Simulation summary

Calculations on ordered HgS$_{0.25}$Se$_{0.75}$ [Amm2] with HSE yield an atomic volume of 28.7 Å³/atom.
Calculations on La3AlGa3 [Imm2] with GGA-PBEsol yield an atomic volume of 25.5 Å³/atom.
Calculations on Sc$_3$IrO [R$\bar{3}$c] with GGA-PBEsol yield an atomic volume of 15.7 Å³/atom.
Calculations on LiPdH [P4/mmm] with PET-MAD-S 1.6 (machine-learned potential) yield an atomic volume of 10.1 Å³/atom.
Calculations on Ni$_3$AgAl$_4$ [Im$\bar{3}$m] with HSE03 yield an atomic volume of 12.9 Å³/atom.
With r²SCAN, we obtain for MnFe$_2$Pt$_8$ [C2/m] an atomic volume of 14.8 Å³/atom.
With HSE, we obtain for InAl$_4$AsSb$_2$P$_2$ [Imm2] an atomic volume of 25.3 Å³/atom.
With MACE-MPA-0 (machine-learned potential), we obtain for MnInSn [P4/mbm] an atomic volume of 20.5 Å³/atom.
With r²SCAN, we obtain for Mg$_4$Pd$_6$SnPb [C2/m] an atomic volume of 16.7 Å³/atom.
With MACE-MPA-0 (machine-learned potential), we obtain for W$_2$Mn$_4$GeSi [P4/mmm] an atomic volume of 12.4 Å³/atom.
With r²SCAN, we obtain for ordered In$_{0.5}$Al$_{0.5}$S [C2/m] an atomic volume of 25.5 Å³/atom.
With r²SCAN, we obtain for CdPbS$_2$ [C2/m] an atomic volume of 23.5 Å³/atom.
Calculations on CaY2O4 [Fd-3m] with OFR2 yield an atomic volume of 15.5 Å³/atom.
Calculations on aragonite (CaCO$_3$) with PET-OMat-S (machine-learned potential) yield an atomic volume of 11.7 Å³/atom. When it is measured, the volume is 11.35 Å³/atom (diffraction).
With r2SCAN+D3(BJ), we obtain for HfTi2SiO8 [Cmm2] an atomic volume of 10.2 Å³/atom.
Calculations on L12 PtNi$_3$ with r²SCAN yield an atomic volume of 11.9 Å³/atom.
With PET-OMat-S (machine-learned potential), we obtain for Nb$_2$Mn$_2$FeAl [Cmcm] an atomic volume of 13.8 Å³/atom.
Calculations on MnFeCo$_5$ [P2/m] with MACE-MPA-0 (machine-learned potential) yield an atomic volume of 10.9 Å³/atom.
Calculations on Rb2SSe2 [Cmc21] with r²SCAN yield an atomic volume of 34.0 Å³/atom.
Calculations on ScCuSeS [Cm] with HSE yield an atomic volume of 19.7 Å³/atom.
With GGA-PBEsol, we obtain for CuAg$_2$TaSSe$_3$ [Cm] an atomic volume of 25.5 Å³/atom.
With GGA-PBEsol, we obtain for cubic cesium hexachlorocerate(IV) [Fm-3m, No. 225] an atomic volume of 32.7 Å³/atom. Experiment gives Cs2CeCl6 (P-3m1) a volume of 32.48 Å³/atom (diffraction).
With MACE-MPA-0 (machine-learned potential), we obtain for Hf$_2$ZrTaSi$_2$ [Fmm2] an atomic volume of 18.2 Å³/atom.
With r²SCAN, we obtain for CdZnSiGeAs$_4$ [I$\bar{4}$] an atomic volume of 23.3 Å³/atom.
Calculations on Ti2V10CrMo3 [Pmmm] with r²SCAN yield an atomic volume of 13.9 Å³/atom.
With r²SCAN, we obtain for CaPdAgZn [R3m] an atomic volume of 20.7 Å³/atom.
With r²SCAN, we obtain for Al$_2$S$_3$ [I4$_1$md] an atomic volume of 23.9 Å³/atom.
Calculations on TiAg$_2$Cu$_3$Al$_4$ [Cm] with PET-OMat-S (machine-learned potential) yield an atomic volume of 15.5 Å³/atom.
With GGA-PBEsol, we obtain for Zr$_3$VN$_4$ [Pm$\bar{3}$m] (remark: not the ground state) an atomic volume of 11.2 Å³/atom.
Calculations on PtPd$_6$Cd [P4/mmm] with GGA-PBEsol yield an atomic volume of 15.0 Å³/atom.
Calculations on MgLa$_2$SiO$_6$ [I4/m] with HSE yield an atomic volume of 11.0 Å³/atom.
With r2SCAN+rVV10, we obtain for Nb$_4$V$_2$C$_3$ [P31m] an atomic volume of 13.0 Å³/atom.